InBPSb [P3m1]; AM05; cell volume per atom: 21 Å3/atom
K4Br3Cl [No. 221]; DFT (PBEsol); cell volume per atom: 34 Å3/atom
ScAlN2 [No. 129]; DFT (PBEsol); cell volume per atom: 10 Å3/atom
delta′-NbN [P63/mmc], +1.2% biaxial strain in the (0001) plane; DFT (PBEsol); cell volume per atom: 11 Å3/atom; vs measured: unstrained NbN (P63/mmc): volume 10.55 Å³/atom (diffraction)
α-MgH2 [No. 136]; r2SCAN meta-GGA; cell volume per atom: 10 Å3/atom; vs measured: volume 10.27 Å³/atom (diffraction)
Ca2Si [Fm-3m]; DFT (PBEsol); cell volume per atom: 30 Å3/atom
AlBN2 [No. 115], +4.5% biaxial strain in the (001) plane; PET-MAD-S 1.6 (machine-learned potential); cell volume per atom: 9 Å3/atom
rhombohedral BaTiO3, -3% uniaxial strain along [0001]; DFT-LDA; cell volume per atom: 12 Å3/atom; vs measured: unstrained BaTiO3 (R3m): volume 12.84 Å³/atom (diffraction)
Ti3InGe [No. 221]; PET-OMAD-S (machine-learned potential); cell volume per atom: 20 Å3/atom
NaAgCl2 [No. 123]; DFT (PBEsol); cell volume per atom: 21 Å3/atom
HfMoCO [No. 156]; PET-OMAD-S (machine-learned potential); cell volume per atom: 11 Å3/atom
w-InN, +2.4% uniaxial strain along [11-20]; GFN1-xTB (tight binding); cell volume per atom: 18 Å3/atom; vs measured: unstrained InN (P63mc): volume 15.39 Å³/atom (diffraction)
Pd [No. 225], at 2 GPa; MEAM (force field); cell volume per atom: 15 Å3/atom; vs measured: Pd (Fm-3m) at ambient pressure: volume 14.71 Å³/atom (diffraction)
Cd2HgSSe2 [No. 119]; DFT (PBEsol); cell volume per atom: 27 Å3/atom
AlIn [No. 123]; DFT (PBE); cell volume per atom: 22 Å3/atom
hcp Ag [P63/mmc], started as hcp; EAM (force field); cell volume per atom: 17 Å3/atom; vs measured: volume 17.81 Å³/atom (diffraction)
CaCu5-type YCu5 [No. 191]; DFT (PBEsol); cell volume per atom: 14 Å3/atom; vs measured: volume 14.81 Å³/atom (diffraction)
rock-salt TiN [No. 225], at 5 GPa; MEAM (force field); cell volume per atom: 9 Å3/atom; vs measured: TiN (Fm-3m) at ambient pressure: volume 9.49 Å³/atom (diffraction)
SrHgO2 [No. 166], -1.5% biaxial strain in the (0001) plane; DFT (PBEsol); cell volume per atom: 19 Å3/atom; vs measured: unstrained SrHgO2 (P3221): volume 20.14 Å³/atom (diffraction)
Li2RhIn [No. 216]; DFT (PBEsol); cell volume per atom: 15 Å3/atom
ZrMoC2 [No. 187]; DFT-LDA; cell volume per atom: 11 Å3/atom
InBNP [No. 160]; DFT (PBEsol); cell volume per atom: 14 Å3/atom
2H-SiC, -0.5% biaxial strain in the (10-10) plane; GFN1-xTB (tight binding); cell volume per atom: 11 Å3/atom; vs measured: unstrained SiC (P63mc): volume 10.34 Å³/atom (diffraction)
L12 LaPd3 [Pm-3m]; DFT (PBEsol); cell volume per atom: 18 Å3/atom; vs measured: volume 18.85 Å³/atom (diffraction)
K2Te [No. 225]; PET-MAD-S 1.6 (machine-learned potential); cell volume per atom: 45 Å3/atom; vs measured: volume 46.50 Å³/atom (diffraction)
GeSiC2 [No. 115]; PET-MAD-S 1.6+D3(BJ) (machine-learned potential); cell volume per atom: 11 Å3/atom
SnMoSe4 [I-4]; DFT (PBEsol); cell volume per atom: 30 Å3/atom
Al3PAs2 [P3m1], -2% biaxial strain in the (10-10) plane; DFT (PBEsol); cell volume per atom: 22 Å3/atom
CsCl-type PdCa [No. 221]; DFT (PBEsol); cell volume per atom: 21 Å3/atom
vacancy-ordered double perovskite Cs2WCl6; DFT-LDA; cell volume per atom: 25 Å3/atom; vs measured: volume 29.87 Å³/atom (293 K, diffraction)
MgAgBi [No. 216]; DFT-LDA; cell volume per atom: 24 Å3/atom
bcc K, -2% uniaxial strain along [110]; DFT (PBEsol); cell volume per atom: 71 Å3/atom; vs measured: unstrained K (Im-3m): volume 75.62 Å³/atom (diffraction)